Computed values

zirconium tantalum carbide ZrTa3C4 (Cmmm)
functional: SOGGA
DOS within ~0.2 eV of EF: 0.294 states/eV per atom

C54 titanium digermanide
functional: AM05
calculated bandgap: 0.00 eV
lab value: band gap 0 eV (metallic, no gap)

potassium lithium niobium oxide K2LiNbO4 (I-4)
functional: MACE-MPA-0 (machine-learned potential)
remark: doubtful: it relaxed to a cell whose proportions differ from the given one's by over 8%
formation energy from the elements: -2.35 eV per atom

K2NaLiSSe (Pmm2), -1% biaxial strain in the (100) plane
functional: DFT-PBEsol
remark: without LO-TO splitting
highest optical phonon frequency at Γ: 303 cm⁻¹

VTiSiC3 (P3m1)
functional: MACE-MPA-0 (machine-learned potential)
formation energy from the elements: -0.07 eV per atom

3R-MoS2 (R3m), +1% uniaxial strain along [0001]
functional: PET-OMat-S+D3(BJ) (machine-learned potential)
directionally averaged lattice thermal conductivity κL at room temperature: 64.38 W m⁻¹ K⁻¹
phonon thermal conductivity perpendicular to the c-axis at room temperature: 95.35 W m⁻¹ K⁻¹
lattice thermal conductivity κL along c at room temperature: 2.438 W m⁻¹ K⁻¹
isotropic average of the lattice thermal conductivity tensor at room temperature in the absence of isotopic disorder: 77.08 W m⁻¹ K⁻¹
lab value: unstrained MoS2 (P63/mmc): thermal conductivity 52 W/(m K) (298 K, few-layer), thermal conductivity 110 W/(m K) (in the basal plane, 295 K, time-resolved magneto-optic Kerr effect), thermal conductivity 3.5 W/(m K) (along c, 295 K, picosecond transient thermoreflectance)

Ta2SiGe (Cmmm)
functional: r²SCAN-L
calculated bandgap: 0.00 eV

ScHf3Ti2 intermetallic (P-62m)
functional: MACE-MPA-0 (machine-learned potential)
stiffness matrix element C44: 46.39 GPa
isotropic Poisson ratio (VRH): 0.299
longitudinal wave velocity of the polycrystalline aggregate: 4.395 km s⁻¹
S-wave velocity of the polycrystalline material: 2.352 km s⁻¹
Debye temperature from elastic constants: 284.9 K

HfSn2 intermetallic (Cmcm)
functional: HISS
lowest optical-branch frequency at the BZ center (negative for an imaginary mode): 63.19 cm⁻¹

InGa5AlP7 (R3m)
functional: DFT-PBEsol
Debye temperature from elastic constants: 412.5 K
hole effective mass mh* harmonically averaged over directions: 0.323 m_e

SrPdSb (P63/mmc)
functional: DFT-PBEsol
remark: without LO-TO splitting
highest optical phonon frequency at Γ: 205 cm⁻¹

Al4BNPAs3 (Cm)
functional: LC-ωPBE
mean atomic volume: 17.4 Å^3/atom